According to PBEsol+D3(BJ), KCdSbI5Br in P1 (remark: doubtful) has a direction-averaged hole mass mh (harmonic mean) of 1.806 m0.
At the SevenNet-0 (machine-learned potential) level, In in Cmcm (remark: doubtful: it relaxed to a cell whose proportions differ from the given one's by over 8%) shows an average volume per atom of 27.7 Å³ per atom. Experimentally, In (I4/mmm) has a volume of 26.14 Å³/atom (diffraction).